Calculated properties

Compound, Space group, System, Theory, Remark, Result, experiment
trigonal Se4 Sn2 Te2 Zr1, P3̄m1, -, HSE06+D3(BJ), -, calculated bandgap 0.0 eV, -
orthorhombic Al3 Cu2 Ni1 Sc2 Zr1, Amm2, -, DFT (PBEsol), -, lowest optical-branch frequency at the BZ center (negative for an imaginary mode) 146.1 cm-1, -
hexagonal boron iodide, P6₃/m, under an applied pressure of 8 GPa, rev-vdW-DF2, -, cell volume per atom 27 Å3/atom, -
tetragonal Ag2 Au4 Y1, I4/mmm, "biaxial ε_∥ = +1%, (001) plane", vdW-DF2, -, electronic density of states near the Fermi level (within about 0.2 eV) 0.492 states/eV per atom, -
monoclinic O6 Pb1 Sr2 Zr1, P2₁/c, -, SevenNet-0 (machine-learned potential), without LO-TO splitting, highest optical phonon frequency at Γ 663 cm-1, -
rhombohedral As3 Ba2 Cu3 Sr1, R32, uniaxially strained by +1% along [112̄0], hybrid DFT (HSE06), doubtful, calculated bandgap 0.4 eV, -
hexagonal Ga2 Pd1 Pt1 Sc2, P6̄m2, -, DFT (r2SCAN), -, enthalpy of formation -1.0 eV/atom, -
Pb3MgS4, Cmmm, -, DFT (PBEsol), -, bulk modulus 63 GPa, -
CdSnZn2O4, Imm2, on the lattice of MgSnZn2O4, HSE06+D3(BJ), -, calculated minimum direct band gap 2.376 eV, -
CrTiSiC3, P3m1, on the lattice of WTiSiC3, MS-PBEl, -, total magnetic moment per atom 0.3 Bohr magnetons per atom, -
ZrTaBSn, P3m1, -, PET-MAD-S 1.6 (machine-learned potential), -, cell volume per atom 18 Å3/atom, -
Mg2Zn2SiGeO8, Cm, at 12 GPa, DFT (PBEsol), -, conduction-band effective mass 0.33 m_0, -
monoclinic Co1 Fe1 Ni1 Pt1, P2/m, "biaxial ε_∥ = +1%, (100) plane", vdW-DF-C09, -, total magnetic moment per atom 1.4 Bohr magnetons per atom, "unstrained Fe0.25Co0.25Ni0.25Pt0.25 (alloy, Fm-3m): saturation moment per atom 1.464 μB (magnetization isotherm at 50 K)"
2H-vanadium ditelluride, -, -, rVV10, -, Voigt-Reuss-Hill Poisson ratio ν_VRH 0.272, -
Ag5GaAs, P4/mmm, -, DFT (r2SCAN), -, electronic density of states near the Fermi level (within about 0.2 eV) 0.309 states/eV per atom, -
trigonal In2 N1 Sb1, P3m1, -, SevenNet-l3i5 (machine-learned potential), -, enthalpy of formation 0.2 eV/atom, -
tetragonal Cl3 Cu1 Rb2, I4/mmm, -, HSEsol, -, calculated bandgap 3.0 eV, -
cubic Ba1 Se3 W1, Pm3̄m, -, DFT (r2SCAN), -, bulk modulus 84 GPa, -
monoclinic Hg3 S2 Te1, Cc, ordered variant in P1, AM05, -, calculated bandgap 0.0 eV, -
cubic Ni7 V1, Fm3̄m, -, DFT (PBEsol), -, elastic modulus C44 149.7 GPa; largest local spin magnetic moment μ_spin 0.483 μB; Voigt-Reuss-Hill Poisson ratio ν_VRH 0.308; polycrystalline P-wave velocity 6.409 km s⁻¹; polycrystalline shear wave velocity 3.377 km s⁻¹; θ_D from elastic constants 512.3 K, -
orthorhombic Ba1 Ga2 Se4, Cccm, "biaxial ε_∥ = +1.5%, (010) plane", DD-r2SCANH, -, calculated minimum direct band gap 3.459 eV, -
tetragonal Ag1 Fe8, I4/mmm, "biaxial ε_∥ = -3.6%, (001) plane", DFT (r2SCAN), -, electronic density of states near the Fermi level (within about 0.2 eV) 0.595 states/eV per atom; DOS spin polarization near E_F -57.14 %; largest local spin magnetic moment μ_spin 2.735 μB, -
tetragonal Ca1 H6 Ir1 Na1, P4₂/mmc, -, DFT (PBEsol), -, calculated bandgap 3.1 eV, -
Ta2GaC MAX phase, P63/mmc, +1% biaxial strain in the (0001) plane, BLYP, -, electronic density of states near the Fermi level (within about 0.2 eV) 0.454 states/eV per atom; E_strain 2.404 meV per atom; mean in-plane stress σ_∥ (positive = tensile) 2.638 GPa, -